formula	symmetry	case	theory	remark	result	experimental value
trigonal ordered Mg₀.₅Zn₀.₅O	P3m1	+3% [0001] uniaxial strain	PET-OMAD-S (machine-learned potential)	-	mean lattice thermal conductivity at 300 K 39.46 W/(m K); lattice thermal conductivity across the c axis at 300 K 42.94 W/(m K); lattice thermal conductivity along the c axis at 300 K 32.51 W/(m K); mean lattice thermal conductivity at 300 K with a single isotope of each element 42.64 W/(m K)	-
ScInGaN3	P3m1	-	DFT (PBE)	-	lowest optical phonon at the zone centre (negative if imaginary) 113.8 cm⁻¹	-
trigonal TaMoC₂	P3̄m1	in the unit cell of TaNbC₂	DFT (PBEsol)	-	mean distance to the nearest neighbour 2.258 Å; mean distance from the Mo site to its 6 nearest neighbours 2.250 Å	-
cubic Ba	Im3̄m	P = 1.5 GPa	PBEsol+SOC	-	density of states within about 0.2 eV of the Fermi level 1.267 states/eV per atom; mean Fermi velocity 3.861 10⁵ m/s	-
rhombohedral CdCSe₃	R3̄c	-	DFT (PBEsol)	-	density 5.247 g/cm³; mean distance to the nearest neighbour 2.040 Å; lattice constant a 6.319 Å; lattice constant c 19.85 Å; mean distance from the Se site to its first shell of neighbours 1.853 Å	-
BN	P-6m2	-1% biaxial strain in the (0001) plane	rev-vdW-DF2	-	volume 8.7 Å³/atom	unstrained BN (F-43m): volume = 5.91 Å³/atom (diffraction)
hexagonal CsO	P6₃/mmc	-	PBE0@PBE	-	computed band gap 4.36 eV	-
tetragonal ScCu₂Si₂	I4/mmm	-	PET-OMAD-S (machine-learned potential)	-	bulk modulus 123 GPa	-
rhombohedral LiSbTe₂	R3̄m	-	DFT (PBEsol)	-	bulk modulus 35 GPa	-
trigonal BAl₂As₃	P3m1	-	HSE06@PBE	-	computed band gap 1.15 eV	-
rhombohedral ordered Sc₀.₅In₀.₅N	R3̄m	(101̄0) plane strained biaxially by -2.4%	DFT (PBEsol)	-	strain normal to the (10-10) plane 1.463 %	-
tetragonal NbZr₂CN₂	I4mm	-	DFT (PBEsol)	-	volume 11.6 Å³/atom	-
tetragonal BaClI	P4/nmm	-	DFT (PBEsol)	-	elastic constant C33 49.60 GPa; elastic constant C44 13.00 GPa; Poisson's ratio (Hill average) 0.303; longitudinal speed of sound in a polycrystal 3.099 km/s; transverse speed of sound in a polycrystal 1.649 km/s; elastic Debye temperature 169.3 K	-
fcc Ir	Fm-3m	+3% biaxial strain in the (001) plane	r2SCAN meta-GGA	-	volume 14.7 Å³/atom	unstrained Ir (Fm-3m): volume = 14.15 Å³/atom (diffraction)
trigonal InGa₂P₂As	P3m1	-	DFT (PBEsol)	-	electron effective mass 0.06 m_e	-
ZnO	-	-	DFT (PBEsol)	-	lowest optical phonon at the zone centre (negative if imaginary) 87.46 cm⁻¹; mean lattice thermal conductivity at 300 K 47.11 W/(m K); lattice thermal conductivity across the c axis at 300 K 44.64 W/(m K); lattice thermal conductivity along the c axis at 300 K 52.05 W/(m K); mean lattice thermal conductivity at 300 K with a single isotope of each element 52.26 W/(m K)	thermal conductivity = 60 W/(m K) (wurtzite, 300 K), thermal conductivity = 42 W/(m K) (in the basal plane, 295 K, time-domain thermoreflectance), thermal conductivity = 54 W/(m K) (single crystal, along c, 300 K)
antifluorite Na₂Te	-	-2.4% biaxial (001) strain at constant perpendicular cell length	DFT (PBEsol)	-	mean distance to the nearest neighbour 3.084 Å; shortest distance from Te to its first shell of neighbours 3.084 Å; longest distance from Te to its first shell of neighbours 3.084 Å	-
rock salt LaS	-	-	PET-OMAD-S (machine-learned potential)	-	volume 24.7 Å³/atom	volume = 24.24 Å³/atom (diffraction)
Ti2RuCu	P4/mmm	-	DFT (PBEsol)	without LO-TO splitting	highest zone-center phonon 321 cm-1	-
MgZnSSe	Pmm2	+2.4% biaxial strain in the (010) plane	DFT (PBEsol)	-	longest distance from Se to its first shell of neighbours 2.572 Å; strain normal to the (010) plane -1.884 %	-
dolomite CaMgC₂O₆	R3̄	-	PBE0@PBE	-	computed band gap 8.06 eV	-
trigonal GaBPSb	P3m1	-3% [0001] uniaxial strain	DFT (PBEsol)	-	lattice constant a 3.753 Å; lattice constant c 6.075 Å; density 5.228 g/cm³; mean distance to the nearest neighbour 2.130 Å; shortest distance from B to its first shell of neighbours 1.958 Å; longest distance from B to its first shell of neighbours 1.958 Å	-
rutile MgF₂	P4₂/mnm	-	PET-MAD-S 1.6 (machine-learned potential)	-	volume 10.8 Å³/atom	volume = 10.87 Å³/atom (diffraction)
trigonal ordered ZnS₀.₅Te₀.₅	P3m1	(0001) plane strained biaxially by +1%	DFT (PBEsol)	-	elastic constant C33 115.8 GPa; elastic constant C44 22.06 GPa; energy relative to the unstrained cell 1.200 meV/atom; mean in-plane stress, positive in tension 1.140 GPa; Poisson's ratio (Hill average) 0.300; longitudinal speed of sound in a polycrystal 4.255 km/s	-